- MgCd5S4Te2 (P3m1): PBEsol (remark: without LO-TO splitting) highest optical phonon frequency at Γ 367 cm^-1
- CuMnO2 (P-1), -1% uniaxial strain along [100]: PET-OMat-S (machine-learned potential) atomic volume 12.1 A^3/atom [experiment: unstrained CuMnO2 (C2/m): volume 11.38 Å³/atom (diffraction)]
- TaSn2S6 (C2/m): HSE06+D3(BJ) atomic volume 21.0 A^3/atom
- Sc5FeAg4 (P4/mmm): r2SCAN-L (remark: doubtful: it includes the strain energy of another functional's geometry) E_f -0.17 eV per atom